We ran r²SCAN+rVV10 on PbNaOBr [P4/nmm, tetragonal] and found that its atomic volume is 23.7 Å^3/atom.
When PtTeSe [P3m1, trigonal] is calculated with r²SCAN+D4, the atomic volume is 22.8 Å^3/atom.
We ran GW (G0W0 from r²SCAN) on NiY$_{6}$I$_{10}$ [P$\bar{1}$, triclinic] (start: r²SCAN) and found that its computed band-gap energy is 1.20 eV.
When CdI₄Pb [No. 10] is calculated with vdW-DF-cx, the magnetization M is 0.00 Bohr magnetons per atom.
When Cd$_{2}$SeS [Pmc2$_{1}$, orthorhombic] is calculated with a calculation of effective masses (r²SCAN on HSE06's structure, without spin-orbit coupling), the absolute VBM offset between spin channels is 0.00 eV and the average effective mass of the heavier carrier (r2SCAN) is 1.02 m_e.
When CaBeGe [P4/nmm] (compare: mixture) is calculated with BEEF-vdW against the same mixture, the ΔE vs. competing-phase mixture (BEEF-vdW) is 85 meV per atom.
When AlLiNa$_{2}$F$_{6}$ [Pnma, orthorhombic] is calculated with r²SCAN+rVV10, the E$_{form}$ is -3.42 eV atom⁻¹.
When mercurous iodide (HgI) [R$\bar{3}$m, rhombohedral] is calculated with HSE06+D3, the computed band-gap energy is 2.39 eV. Experiment gives HgI (I4/mmm) a band gap of 2.37 eV (at 300 K, by optical absorption, on a single crystal).
When PaLuO$_{4}$ [I4$_{1}$/amd, tetragonal] (temperature: 300) is calculated with DFT (r2SCAN), the max. principal κ$_{L}$ (300 K, BTE, r2SCAN) is 9.39 W/m-K, the κ$_{lat}$ along the lowest-conductivity axis (T = 300 K, BTE, r²SCAN) is 9.24 W/m-K, the max/min LTC anisotropy at 300 K (DFT-r2SCAN + BTE) is 1.02, the κ$_{L}$ (avg., isotopically pure, 300 K, r2SCAN-BTE) is 9.29 W/m-K, the ⟨Γ/ω⟩ (phonon BTE, r2SCAN, 300 K) is 2.8 % and the Wigner coherence term as a fraction of the total lattice thermal conductivity at 300 K (r2SCAN, Boltzmann transport) is 10 %.
When PbLaO2Cl [C2/m] is calculated with DFT (r2SCAN), the atomic volume is 21.2 Å^3/atom.
We ran r²SCAN+rVV10 on PbBaS$_{2}$ [R$\bar{3}$m, rhombohedral] and found that its computed minimum direct band gap is 2.17 eV.
We ran DFT (r2SCAN) on RbHSeO$_{3}$ [P1, triclinic] and found that its magnetization M is 0.00 Bohr magnetons per atom.